Calculations on CuAgGa2Se4 (space group I-4) with r²SCAN yield a shear modulus (VRH average) of 23.91 GPa, a VRH Young's modulus of 63.76 GPa, an excess enthalpy over a mechanical mixture of I$\bar{4}$2d CuGaSe$_2$ and I$\bar{4}$2d AgGaSe$_2$ of 10.98 meV/atom, a Voigt-Reuss-Hill Poisson ratio ν$_{VRH}$ of 0.334, a polycrystalline longitudinal sound velocity of 4.144 km/s and a speed of sound (shear waves, polycrystal) of 2.070 km/s.
With PET-OMat-S+D3(BJ) (machine-learned potential), we obtain for BiSb$_5$Se$_9$ (space group Cm, monoclinic) a shear modulus (VRH average) of 19.76 GPa, a VRH Young's modulus of 50.68 GPa, a highest phonon frequency at q = 0 for the cell used in the calculation of 204.2 1/cm, an excess enthalpy over a mechanical mixture of R$\bar{3}$m Bi$_2$Se$_3$ and R$\bar{3}$m Sb$_2$Se$_3$ of -0.920 meV/atom and a Voigt-Reuss-Hill Poisson ratio ν$_{VRH}$ of 0.282.
Calculations on Mn5Ir (space group P-62m) with MACE-MPA-0 (machine-learned potential) yield a shear modulus (VRH average) of 93.02 GPa, a VRH Young's modulus of 237.9 GPa, a single-crystal elastic constant C11 of 346.5 GPa, a single-crystal elastic constant C12 of 138.0 GPa, a single-crystal elastic constant C13 of 75.39 GPa and a single-crystal elastic constant C33 of 348.7 GPa.
With HSE, we obtain for RbAg$_3$Te$_2$ (space group C2/m, monoclinic) a shear modulus (VRH average) of 5.54 GPa, a VRH Young's modulus of 13.89 GPa, a Voigt-Reuss-Hill Poisson ratio ν$_{VRH}$ of 0.254, a polycrystalline longitudinal sound velocity of 1.874 km/s, a speed of sound (shear waves, polycrystal) of 1.076 km/s and a Debye temperature from elastic wave velocities of 105.4 K.
With MACE-MPA-0 (machine-learned potential), we obtain for Al8P5Bi3 (space group Pm) a shear modulus (VRH average) of 28.36 GPa, a VRH Young's modulus of 75.00 GPa, a highest phonon frequency at q = 0 for the cell used in the calculation of 413.6 1/cm, a Voigt-Reuss-Hill Poisson ratio ν$_{VRH}$ of 0.322, a polycrystalline longitudinal sound velocity of 5.046 km/s and a speed of sound (shear waves, polycrystal) of 2.584 km/s.
Calculations on Ti$_8$Co$_3$Ni (space group C2/m, monoclinic) with MACE-MPA-0 (machine-learned potential) yield a shear modulus (VRH average) of 48.45 GPa, a VRH Young's modulus of 131.3 GPa, a highest phonon frequency at q = 0 for the cell used in the calculation of 307.1 1/cm, an excess enthalpy over a mechanical mixture of I4/mmm Ti$_2$Co and I4/mmm Ti$_2$Ni of 5.224 meV/atom, a Voigt-Reuss-Hill Poisson ratio ν$_{VRH}$ of 0.355 and a polycrystalline longitudinal sound velocity of 6.042 km/s.
Calculations on V3Ni2 (space group I4/mmm) with MACE-MPA-0 (machine-learned potential) yield a shear modulus (VRH average) of 42.02 GPa, a VRH Young's modulus of 116.4 GPa, a single-crystal elastic constant C11 of 292.3 GPa, a single-crystal elastic constant C12 of 90.82 GPa, a single-crystal elastic constant C13 of 120.7 GPa and a single-crystal elastic constant C33 of 275.7 GPa.
With CHGNet 0.3.0 (machine-learned potential), we obtain for cubic barium tin oxide a shear modulus (VRH average) of 53.75 GPa, a VRH Young's modulus of 140.2 GPa, a Voigt-Reuss-Hill Poisson ratio ν$_{VRH}$ of 0.304, a polycrystalline longitudinal sound velocity of 5.270 km/s, a speed of sound (shear waves, polycrystal) of 2.796 km/s and a Debye temperature from elastic wave velocities of 379.9 K. In the lab, it shows a shear modulus of 99.9 GPa (cubic, ceramic), a Young's modulus of 244 GPa (powder, ultrasonic pulse-echo), a Poisson's ratio of 0.22 (ceramic, 298 K, 95% dense, derived from measured E and G), a longitudinal speed of sound of 6150 m/s (cubic perovskite), a transverse speed of sound of 3333 m/s (cubic, single crystal, 298 K, flux-grown) and a Debye temperature of 522 K (cubic, ceramic, from elastic constants).
With PET-OMat-S (machine-learned potential), we obtain for Nb$_6$Mn$_7$ (space group R$\bar{3}$m, rhombohedral) a shear modulus (VRH average) of 54.47 GPa, a VRH Young's modulus of 148.4 GPa, a single-crystal elastic constant C11 of 250.7 GPa, a single-crystal elastic constant C12 of 150.8 GPa, a single-crystal elastic constant C13 of 138.2 GPa and a single-crystal elastic constant C33 of 258.3 GPa.
With rVV10, we obtain for PdP$_2$S$_6$ (space group C2, monoclinic) a shear modulus (VRH average) of 14.67 GPa, a VRH Young's modulus of 37.70 GPa and a Voigt-Reuss-Hill Poisson ratio ν$_{VRH}$ of 0.285.
With MACE-MPA-0 (machine-learned potential), we obtain for Sr$_5$Mg$_4$Zn (space group P4/mmm, tetragonal) a shear modulus (VRH average) of 14.73 GPa, a VRH Young's modulus of 36.00 GPa, a single-crystal elastic constant C11 of 34.08 GPa, a single-crystal elastic constant C12 of 12.89 GPa, a single-crystal elastic constant C13 of 16.73 GPa and a single-crystal elastic constant C33 of 33.36 GPa.
With MACE-MPA-0 (machine-learned potential), we obtain for TaMnNi$_6$ (space group P4/mmm, tetragonal) a shear modulus (VRH average) of 97.23 GPa, a VRH Young's modulus of 253.8 GPa, a single-crystal elastic constant C11 of 371.9 GPa, a single-crystal elastic constant C12 of 108.3 GPa, a single-crystal elastic constant C13 of 173.7 GPa and a single-crystal elastic constant C33 of 298.8 GPa.
With PET-OMat-S (machine-learned potential), we obtain for Mg$_4$SnTe$_2$Se$_3$ (space group Cm, monoclinic) a shear modulus (VRH average) of 9.91 GPa, a VRH Young's modulus of 26.87 GPa, a highest phonon frequency at q = 0 for the cell used in the calculation of 281.8 1/cm, a Voigt-Reuss-Hill Poisson ratio ν$_{VRH}$ of 0.355, a polycrystalline longitudinal sound velocity of 3.429 km/s and a speed of sound (shear waves, polycrystal) of 1.625 km/s.
Calculations on V4SnC2Se (space group P-6m2) with SevenNet-l3i5 (machine-learned potential) yield a shear modulus (VRH average) of 55.31 GPa, a VRH Young's modulus of 148.8 GPa, a single-crystal elastic constant C11 of 224.3 GPa, a single-crystal elastic constant C12 of 123.0 GPa, a single-crystal elastic constant C13 of 125.1 GPa and a single-crystal elastic constant C33 of 244.9 GPa.
Calculations on MgHgO$_2$ (space group R$\bar{3}$m, rhombohedral) with MACE-MPA-0+D3(BJ) (machine-learned potential) yield a shear modulus (VRH average) of 28.78 GPa, a VRH Young's modulus of 78.47 GPa, a single-crystal elastic constant C11 of 142.4 GPa, a single-crystal elastic constant C12 of 44.83 GPa, a single-crystal elastic constant C13 of 48.35 GPa and a single-crystal elastic constant C33 of 364.8 GPa.
With PET-MAD-S 1.6 (machine-learned potential), we obtain for Ti$_2$BiSb (space group P2$_1$, monoclinic) a shear modulus (VRH average) of 44.78 GPa, a VRH Young's modulus of 115.3 GPa, a highest phonon frequency at q = 0 for the cell used in the calculation of 228.5 1/cm, an excess enthalpy over a mechanical mixture of P213 TiBi and P213 TiSb of 11.72 meV/atom, a Voigt-Reuss-Hill Poisson ratio ν$_{VRH}$ of 0.287 and a polycrystalline longitudinal sound velocity of 4.198 km/s.
Calculations on Y3Ir2RhZn3 (space group P-62m) with PET-OMAD-S (machine-learned potential) yield a shear modulus (VRH average) of 41.46 GPa, a VRH Young's modulus of 111.0 GPa, a single-crystal elastic constant C11 of 161.2 GPa, a single-crystal elastic constant C12 of 79.18 GPa, a single-crystal elastic constant C13 of 99.50 GPa and a single-crystal elastic constant C33 of 155.8 GPa.
With GGA-PBEsol, we obtain for LaAlWO6 (space group P312) a shear modulus (VRH average) of 56.67 GPa, a VRH Young's modulus of 150.9 GPa, a single-crystal elastic constant C11 of 274.8 GPa, a single-crystal elastic constant C12 of 128.3 GPa and a single-crystal elastic constant C13 of 97.53 GPa.
Calculations on Al₂GaInB₂Sb₆ (space group C2, #5) with r²SCAN yield a shear modulus (VRH average) of 36.37 GPa, a VRH Young's modulus of 91.22 GPa, an excess enthalpy over a mechanical mixture of Imm2 InAlBSb$_3$ and Imm2 GaAlBSb$_3$ of 4.806 meV/atom, a Voigt-Reuss-Hill Poisson ratio ν$_{VRH}$ of 0.254, a calculated Vickers hardness (empirical relation) of 5.493 GPa and a polycrystalline longitudinal sound velocity of 4.592 km/s.
With SevenNet-0 (machine-learned potential), we obtain for Cs$_2$Ag$_2$CrTe$_4$ (space group C2/m, monoclinic) a shear modulus (VRH average) of 7.60 GPa, a VRH Young's modulus of 20.37 GPa, a highest phonon frequency at q = 0 for the cell used in the calculation of 189.7 1/cm, a Voigt-Reuss-Hill Poisson ratio ν$_{VRH}$ of 0.340, a polycrystalline longitudinal sound velocity of 2.334 km/s and a speed of sound (shear waves, polycrystal) of 1.150 km/s.
Calculations on ZrTi$_6$Ge$_4$ (space group R$\bar{3}$m, rhombohedral) with PET-OMat-S (machine-learned potential) yield a shear modulus (VRH average) of 53.00 GPa, a VRH Young's modulus of 138.8 GPa, a single-crystal elastic constant C11 of 195.8 GPa, a single-crystal elastic constant C12 of 90.14 GPa, a single-crystal elastic constant C13 of 62.13 GPa and a single-crystal elastic constant C33 of 280.4 GPa.
Calculations on AgAlSTe (space group I2$_1$2$_1$2$_1$, orthorhombic) with PET-OMat-S (machine-learned potential) yield a shear modulus (VRH average) of 15.45 GPa, a VRH Young's modulus of 41.46 GPa, a highest phonon frequency at q = 0 for the cell used in the calculation of 394.4 1/cm, a Voigt-Reuss-Hill Poisson ratio ν$_{VRH}$ of 0.342, a polycrystalline longitudinal sound velocity of 3.719 km/s and a speed of sound (shear waves, polycrystal) of 1.822 km/s.
With GGA-PBEsol, we obtain for Mg$_3$RhZn$_8$ (space group R3m, rhombohedral) a shear modulus (VRH average) of 57.94 GPa, a VRH Young's modulus of 144.2 GPa, a single-crystal elastic constant C11 of 169.4 GPa, a single-crystal elastic constant C12 of 61.94 GPa, a single-crystal elastic constant C13 of 51.78 GPa and a single-crystal elastic constant C33 of 177.5 GPa.
With PET-MAD-S 1.6 (machine-learned potential), we obtain for Hf$_2$Ta$_3$Si$_4$ (space group P2$_1$/c, monoclinic) a shear modulus (VRH average) of 108.8 GPa, a VRH Young's modulus of 268.2 GPa, a Voigt-Reuss-Hill Poisson ratio ν$_{VRH}$ of 0.232, a polycrystalline longitudinal sound velocity of 5.200 km/s, a speed of sound (shear waves, polycrystal) of 3.072 km/s and a Debye temperature from elastic wave velocities of 400.5 K.